How well do first-principles methods describe C30H36Br2N2O4 (P-1)?

Volume. Calculations give 9.035 Å³/atom with SevenNet-0+D3(BJ) (machine-learned potential), 9.12 Å³/atom with r2SCAN+rVV10, 9.292 Å³/atom with r2SCAN+D4, 8.907 Å³/atom with PET-OMAD-S+D3(BJ) (machine-learned potential), 8.451 Å³/atom with LDA, 9.351 Å³/atom with HSE06+D3, 9.156 Å³/atom with rVV10 and 9.213 Å³/atom with r2SCAN+D3(BJ). Experiment gives 9.52 Å³/atom (153 K, diffraction).